Formula & Space group & Case & Theory & Remark & Result & expt. \\
\hline
NaGaO2 & R-3m & at 300 K & DFT (r2SCAN) & - & lattice thermal conductivity (a) 15 W/(m K); lattice thermal conductivity (b) 15 W/(m K); lattice thermal conductivity (c) 7.6 W/(m K) & - \\
YVO4 & I41/amd & at 300 K & DFT (r2SCAN) & - & lattice thermal conductivity 9.2 W/(m K); isotopically pure lattice thermal conductivity 9.3 W/(m K); lattice thermal conductivity in 100 nm grains 6.7 W/(m K); lattice thermal diffusivity 4.0 mm²/s; isochoric heat capacity 2.31 MJ/(m³ K); heat capacity weighted anharmonic linewidth percent of frequency 1.9 & thermal conductivity 9.6 W/(m K) (zircon, single crystal, along a, 300 K, undoped) \\
CuBSeS & Cc, No. 9 & temperature: 300 K & DFT (r2SCAN) & - & lattice thermal conductivity 8.0 W/(m K); isotopically pure lattice thermal conductivity 8.1 W/(m K); lattice thermal conductivity in 100 nm grains 3.6 W/(m K); lattice thermal diffusivity 3.6 mm²/s; isochoric heat capacity 2.20 MJ/(m³ K); heat capacity weighted anharmonic linewidth percent of frequency 1.6 & - \\
monoclinic indium monoselenide & C2/m, No. 12 & temperature: 300 K & r2SCAN+rVV10 & - & lattice thermal conductivity (a) 7.7 W/(m K); lattice thermal conductivity (b) 5.8 W/(m K); lattice thermal conductivity (c) 2.6 W/(m K) & InSe (R3m): thermal conductivity 8.5 W/(m K) (in the basal plane, 295 K, beam-offset time-domain thermoreflectance); InSe (γ, R3m): thermal conductivity 0.76 W/(m K) (along c) \\
Ca2CuRh3O8 & Cm, No. 8 & temperature: 600 K & DFT (r2SCAN) & - & lattice thermal conductivity (a) 4.8 W/(m K); lattice thermal conductivity (b) 5.7 W/(m K); lattice thermal conductivity (c) 4.2 W/(m K) & - \\
Ni3Cr2O8 & C2221, No. 20 & temperature: 300 K & r2SCAN+U & - & lattice thermal conductivity (a) 10 W/(m K); lattice thermal conductivity (b) 8.6 W/(m K); lattice thermal conductivity (c) 12 W/(m K) & - \\
LaCuTe2 & P21/c, No. 14 & temperature: 300 K & r2SCAN+rVV10 & - & lattice thermal conductivity (a) 1.2 W/(m K); lattice thermal conductivity (b) 2.0 W/(m K); lattice thermal conductivity (c) 1.3 W/(m K) & - \\
SrCa(O2)2 & C2 & at 300 K & DFT (r2SCAN) & - & lattice thermal conductivity 5.5 W/(m K); isotopically pure lattice thermal conductivity 5.6 W/(m K); lattice thermal conductivity in 100 nm grains 4.1 W/(m K); lattice thermal diffusivity 2.3 mm²/s; isochoric heat capacity 2.45 MJ/(m³ K); heat capacity weighted anharmonic linewidth percent of frequency 2.0 & - \\
AgGaAl4S8 & P-42m, No. 111 & temperature: 300 K & DFT (r2SCAN) & - & lattice thermal conductivity 3.5 W/(m K); isotopically pure lattice thermal conductivity 3.6 W/(m K); lattice thermal conductivity in 100 nm grains 2.6 W/(m K); lattice thermal diffusivity 2.2 mm²/s; isochoric heat capacity 1.64 MJ/(m³ K); heat capacity weighted anharmonic linewidth percent of frequency 1.7 & - \\
Cu2ZnMnS4 & I-42m, No. 121 & temperature: 300 K & DFT (r2SCAN) & metallic, and in good metals electrons carry most of the heat; the lattice part leaves out scattering by electrons, so may be too high & lattice thermal conductivity 11 W/(m K); isotopically pure lattice thermal conductivity 11 W/(m K); lattice thermal conductivity in 100 nm grains 4.9 W/(m K); lattice thermal diffusivity 5.5 mm²/s; isochoric heat capacity 2.03 MJ/(m³ K); heat capacity weighted anharmonic linewidth percent of frequency 2.2 & - \\
V9S8 & P1 & at 600 K & DFT (r2SCAN) & - & lattice thermal conductivity (a) 4.4 W/(m K); lattice thermal conductivity (b) 3.2 W/(m K); lattice thermal conductivity (c) 4.4 W/(m K) & - \\
Mn3SnO8 & P63mc, No. 186 & temperature: 300 K & r2SCAN+U & - & lattice thermal conductivity 28 W/(m K); isotopically pure lattice thermal conductivity 29 W/(m K); lattice thermal conductivity in 100 nm grains 11 W/(m K); lattice thermal diffusivity 11 mm²/s; isochoric heat capacity 2.64 MJ/(m³ K); heat capacity weighted anharmonic linewidth percent of frequency 0.53 & - \\
ScZr3Sb2 & I4mm & at 300 K & DFT (r2SCAN) & metallic, and in good metals electrons carry most of the heat; the lattice part leaves out scattering by electrons, so may be too high & lattice thermal conductivity 10 W/(m K); isotopically pure lattice thermal conductivity 11 W/(m K); lattice thermal conductivity in 100 nm grains 7.2 W/(m K); lattice thermal diffusivity 5.9 mm²/s; isochoric heat capacity 1.73 MJ/(m³ K); heat capacity weighted anharmonic linewidth percent of frequency 0.67 & - \\
IrSn4 & P3121 & at 300 K & DFT (r2SCAN) & metallic, and in good metals electrons carry most of the heat; the lattice part leaves out scattering by electrons, so may be too high & lattice thermal conductivity 3.0 W/(m K); isotopically pure lattice thermal conductivity 3.0 W/(m K); lattice thermal conductivity in 100 nm grains 1.7 W/(m K); lattice thermal diffusivity 1.7 mm²/s; isochoric heat capacity 1.72 MJ/(m³ K); heat capacity weighted anharmonic linewidth percent of frequency 1.5 & - \\
GaAlSb2 & P-4m2, No. 115 & temperature: 300 K & r2SCAN+rVV10 & - & lattice thermal conductivity (a) 43 W/(m K); lattice thermal conductivity (b) 43 W/(m K); lattice thermal conductivity (c) 38 W/(m K) & - \\
Cs2NaAsO4 & P21/m, No. 11 & temperature: 300 K & DFT (r2SCAN) & - & lattice thermal conductivity 0.84 W/(m K); isotopically pure lattice thermal conductivity 0.84 W/(m K); lattice thermal conductivity in 100 nm grains 0.72 W/(m K); lattice thermal diffusivity 0.47 mm²/s; isochoric heat capacity 1.77 MJ/(m³ K); heat capacity weighted anharmonic linewidth percent of frequency 6.5 & - \\